Computed values

AcNbO4 in P2/c / r²SCAN / shear modulus G: 47 GPa / E: 125 GPa
BaCa2MnPHF4 in R3m, no. 160 / r²SCAN / shear modulus G: 30 GPa / E: 78 GPa
Ag4WO5 in P4212, no. 90 / r²SCAN / shear modulus G: 24 GPa / E: 64 GPa
Tl3CdNi4O14 in R-3m, no. 166 / r²SCAN / shear modulus G: 85 GPa / E: 223 GPa
(NO2)Zr6(SO4)5F15 in P1, no. 1 / r²SCAN / shear modulus G: 6 GPa / E: 16 GPa
Ti2FeRh2Sn2 in P-4m2, no. 115 / r²SCAN / shear modulus G: 59 GPa / E: 156 GPa
B6P (boron subphosphide) in Cmce, no. 64 / r²SCAN / shear modulus G: 167 GPa / E: 388 GPa [experiment: B6P (R-3m): Young's modulus = 454 GPa (polycrystal, nanoindentation); B6P (R-3m): shear modulus = 205 GPa (polycrystal, derived from nanoindentation modulus and X-ray bulk modulus)]
Ca2Lu3Co5C5 in P42, no. 77 / r²SCAN / shear modulus G: 62 GPa / E: 157 GPa